1. LuSc2F9 (space group Cmmm): PET-MAD-S 1.6 (machine-learned potential) (remark: without LO-TO splitting) top zone-centre optical mode 621 1/cm
2. Ti2CO (space group R-3m, No. 166), +2% biaxial strain in the (11-20) plane, other dimensions held: PBEsol average nearest-neighbor distance 2.130 Å, smallest first-neighbour distance of carbon 2.097 Å, maximum first-shell bond length around carbon 2.108 Å
3. HfZrW2Mo2 (space group Imm2, No. 44), +1.5% biaxial strain in the (001) plane: SCAN average DOS within approximately ±0.2 eV of the Fermi level 0.472 states/eV per atom
4. Ga3N2P (space group P3m1): PET-OMat-S (machine-learned potential) V/N 14 Å³ per atom
5. TiPt4Te6Se4 (space group P3m1, No. 156), +1.2% biaxial strain in the (0001) plane: rev-vdW-DF2 unit-cell parameter a 3.956 Å, cell length c 26.46 Å, ρ_calc 8.842 g/cc, average nearest-neighbor distance 2.667 Å, smallest first-neighbour distance of tellurium 2.661 Å, maximum first-shell bond length around tellurium 2.809 Å
6. 3R-MoS2 (space group R3m): PET-MAD-S 1.6+D3(BJ) (machine-learned potential) V/N 18 Å³ per atom; vs experimental value: volume 17.68 Å³/atom (diffraction)
7. CoFe (space group Cmmm, No. 65), +2.25% uniaxial strain along [001]: PBEsol unit-cell parameter a 2.750 Å, length of lattice vector b 4.002 Å, cell length c 4.046 Å, ρ_calc 8.560 g/cc, average nearest-neighbor distance 2.428 Å, smallest first-neighbour distance of iron 2.428 Å; vs experimental value: unstrained CoFe (phase not stated): density 8.3 g/cm³ (Permendur, nominal 50% Co)
8. MnCo2Ge (space group Fm-3m, No. 225): PBEsol V/N 11 Å³ per atom
9. B2 NiMn (space group Pm-3m, No. 221), at 10 GPa: MEAM (force field) V/N 11 Å³ per atom; vs experimental value: NiMn (P4/mmm) at ambient pressure: volume 11.89 Å³/atom (diffraction)
10. chalcopyrite copper aluminum disulfide, +2% uniaxial strain along [100], other dimensions held: PBE hole effective mass m_h* harmonically averaged over directions 0.736 m₀, total energy per atom referenced to zero strain 2.322 meV atom⁻¹, uniaxial stress (tension positive) 2.109 GPa; vs experimental value: unstrained CuAlS2 (I-42d): hole mass 1.1 m_e (single crystal, heavy holes, topmost valence band V1, from exciton translation mass 1.0-1.3, exciton reflectivity analysis)
11. PbSiC2 (space group Pmm2): PBEsol V/N 15 Å³ per atom
12. ordered GeS0.25Se1.75 (space group C2, No. 5): TPSS conduction-band effective mass 1.17 m₀
13. SnPtSe4, atomically thin sheet: r2SCAN (remark: doubtful: it includes the strain energy of another functional's geometry) formation energy -0.4 eV per atom
14. geikielite (magnesium titanate) (space group R-3, No. 148): PBEsol (remark: doubtful) conduction-band effective mass 3.60 m₀
15. ordered PbS0.875Se0.125 (space group Fmm2, No. 42): r2SCAN+rVV10 calculated E_g (direct) 1.369 eV
16. ordered In0.75Ga0.25Se (space group P3m1, No. 156): GW (G0W0 from PBE) calculated E_g (direct) 0.991 eV